Calculated properties

Formula & Space group & Case & Theory & Cell volume per atom [Å^3/atom] & experimental value \\
\hline
La2Pt3GaSi4 & P-4m2 & - & r²SCAN & 18.4 & - \\
La3ScO6 & R-3 & no spin & r²SCAN & 16.5 & - \\
CaAl2Se2S2 & Cccm & - & r2SCAN+rVV10 & 23.3 & - \\
La17Sn6RuO36 & P1 & - & r²SCAN & 17.4 & - \\
NbO(PO4) & P4/nmm & - & HSE06 & 12.2 & NbO(PO4) (P4/n): volume = 11.97 Å³/atom (298 K, diffraction) \\
KZnSb & P4/nmm & - & r2SCAN+rVV10 & 28.1 & KZnSb (P63/mmc): volume = 31.24 Å³/atom (diffraction) \\
Na2Ni2C12O12·2H2O & P2_1/c & - & r²SCAN & 10.3 & - \\
osmium diselenide (OsSe2) & Pa-3 & - & r²SCAN & 17.8 & volume = 17.52 Å³/atom (diffraction) \\
Pt5Si2 & P4/mmm & - & r²SCAN & 14.9 & - \\
BeGeSb2 & I-42d & - & r2SCAN+rVV10 & 25.1 & - \\
Ti3Cu4Al2 & Cmcm & - & r²SCAN & 14.1 & - \\
TaB & Cmcm & - & r²SCAN & 11.2 & volume = 11.21 Å³/atom (diffraction) \\
Cu16Cd7NiO32 & I-4 & - & r2SCAN+U & 10.5 & - \\
Gd3FeO6 & Cmc21 & - & r2SCAN+U & 13.9 & - \\
Gd2O2(SeO4) & I-42m & - & r²SCAN & 14.0 & - \\
TcSi23O48 & P1 & - & r²SCAN & 23.5 & - \\